Task: estimate the GGA-PBEsol result for La2NiTiO6 (P4/mmm).
Answer: E$_f$ -2.90 eV/atom

Q: What does MACE-MPA-0 (machine-learned potential) give for Ga$_4$AlBSb$_6$ (Cm)?
A: The bulk modulus B$_0$ is 54 GPa.

Q: What does PET-OMat-S (machine-learned potential) give for SiC$_7$ (P-43m) (+0.8% (001) biaxial strain)?
A: The wavenumber of the lowest-lying optical phonon at the Brillouin zone centre (negative if imaginary) is 519.5 1/cm.

Task: estimate the PET-OMat-S+D3(BJ) (machine-learned potential) result for BiBr$_3$ (P6$_3$22) (-4.5% (0001) biaxial strain).
Answer: volume 32.2 Å³/atom
In experiments on unstrained BiBr3 (C2/m), the volume is 36.37 Å³/atom (diffraction).

Q: What does GGA-PBEsol give for Pb$_3$MgSnS$_5$ (I4mm) (+3% (100) biaxial strain) (remark: doubtful: the gap is so narrow that the bands may be inverted)?
A: The electron effective mass m* is 0.25 m₀.

Task: estimate the EAM (force field) result for Co$_2$AgAl (P-6m2) (remark: without LO-TO splitting).
Answer: highest Γ-point phonon frequency 299 1/cm

Task: estimate the SevenNet-l3i5 (machine-learned potential) result for MoRe3S4Te4 (R3m) (-1.5% biaxial strain in the (0001) plane).
Answer: E$_{strain}$ 2.190 meV per atom and half-trace of the in-plane stress tensor (compression negative) -1.086 GPa

Q: What does DFT-LDA give for LiScZr$_2$O$_6$ (C2/m)?
A: The electron effective mass m* is 2.32 m₀.

Q: What does B3LYP give for CsCl-type CsI?
A: The computed minimum direct band gap is 5.180 eV.
As measured, it has a band gap of 6.2 eV.

Q: What does DFT-LDA give for B2 IrAl (Pm-3m)?
A: The E$_f$ is -0.97 eV/atom.
Experiment gives IrAl (Pm-3m) a formation enthalpy of -185 kJ/mol, or -0.961 eV per atom (give or take 0.018, by direct synthesis calorimetry).

Q: What does DFT-LDA give for Bi$_2$Pd (I4/mmm) (-2.4% [110] uniaxial strain)?
A: The wavenumber of the lowest-lying optical phonon at the Brillouin zone centre (negative if imaginary) is 38.10 1/cm.

Q: What does PBE+D3 give for InGaS$_2$ (P-6m2) (remark: without LO-TO splitting)?
A: The highest Γ-point phonon frequency is 337 1/cm.

Q: What does GGA-PBEsol give for YAlN$_2$ (C2/m)?
A: The hole eff. mass (directional harmonic avg.) is 1.030 m₀.

Task: estimate the GGA-PBE result for zinc-blende BeS (F-43m).
Answer: volume 14.5 Å³/atom

Q: What does DFT-LDA give for FeCo3PdNi3 (P-4m2) (-2.4% uniaxial strain along [001])?
A: The magnetization M is 1.21 μB/atom.

Task: estimate the DFT-LDA result for MgZnTe2 (Cm).
Answer: E − E(Cm order, 58% unlike pairs) 9.091 meV per atom

Q: What does GGA-PBE give for a sheet of MnBi2Te4 (+3% biaxial strain in its plane)?
A: The electron affinity is 4.29 eV.

Task: estimate the GGA-PBE result for Ta$_3$Mo$_3$Ga$_2$C$_4$ (P3m1) (remark: doubtful: it includes the strain energy of another functional's geometry).
Answer: E$_f$ -0.40 eV/atom

Q: What does rigid-ion Morse (force field) give for Si$_2$GeO$_6$ (C222)?
A: The volume is 14.9 Å³/atom.

Q: What does GGA-PBE give for a sheet of In2Ga2SSe3 (+4.8% biaxial strain in its plane)?
A: The E$_{strain}$ is 30.71 meV per atom and the average in-plane stress (tensile positive) is 2.924 N/m.

Q: What does rigid-ion Morse (force field) give for SrNiSi$_2$O$_6$ (C2/c) (remark: without LO-TO splitting)?
A: The highest Γ-point phonon frequency is 959 1/cm.

Q: What does r²SCAN give for Ba$_2$SrSn$_3$O$_9$ (P4/mmm)?
A: The E$_f$ is -2.46 eV/atom.

Q: What does DFT-LDA give for ZrSSe (P-6m2) (remark: doubtful)?
A: The DOS within ~0.2 eV of E$_F$ is 0.275 states/eV per atom.

Task: estimate the vdW-DF2 result for Si$_3$GeO$_8$ (C2/m).
Answer: electron effective mass m* 0.42 m₀

Task: estimate the GGA-PBEsol result for Sr$_2$InNbO$_6$ (P4/mmm).
Answer: density 5.822 g/cm³, mean nearest-neighbor separation 2.143 Å, a 4.073 Å, lattice constant c 8.237 Å and average In-site bond length (6 nearest neighbors) 2.090 Å

Q: What does GGA-PBEsol give for Ga$_2$AlAs$_3$ (I-4m2)?
A: The shear modulus (VRH average) is 41.69 GPa, the Hill-averaged Young's modulus is 104.4 GPa, the Voigt-Reuss-Hill Poisson ratio ν$_{VRH}$ is 0.253, the Vickers hardness H$_V$ from an empirical formula is 6.295 GPa and the aggregate compressional wave velocity V$_P$ is 5.146 km/s.

Q: What does SevenNet-l3i5+D3(BJ) (machine-learned potential) give for ZrO$_2$ (P4$_2$/nmc)?
A: The elastic constant C$_{44}$ is 25.25 GPa, the Voigt-Reuss-Hill Poisson ratio ν$_{VRH}$ is 0.339, the aggregate compressional wave velocity V$_P$ is 6.537 km/s, the shear sound speed (polycrystalline) is 3.227 km/s and the Debye temperature derived from elastic moduli is 478.1 K.
As measured, it has a Poisson's ratio of 0.31 (298 K, partially stabilised with 3 mol% Y2O3). As measured, ZrO2 (phase not stated) has a longitudinal speed of sound of 7020 m/s (ceramic, sample density 5.70 g/cm3) and a transverse speed of sound of 3660 m/s (ceramic, sample density 5.70 g/cm3).

Task: estimate the SevenNet-l3i5 (machine-learned potential) result for MoNbCo$_6$ (P4/mmm) (remark: without LO-TO splitting).
Answer: highest Γ-point phonon frequency 276 1/cm

Task: estimate the rigid-ion Morse (force field) result for MgNi$_2$O$_3$ (P-3m1) (-3% (0001) biaxial strain).
Answer: volume 8.9 Å³/atom

Task: estimate the rev-vdW-DF2 result for 1T-HfSe2 (P-3m1).
Answer: volume 24.8 Å³/atom

Q: What does r²SCAN give for Ta (Im-3m)?
A: The volume is 18.1 Å³/atom.
Measurements on Ta (Im-3m) find a volume of 18.06 Å³/atom (diffraction).

Q: What does GGA-PBEsol give for hcp Cu (-2.4% (11-20) biaxial strain)?
A: The wavenumber of the lowest-lying optical phonon at the Brillouin zone centre (negative if imaginary) is 112.3 1/cm.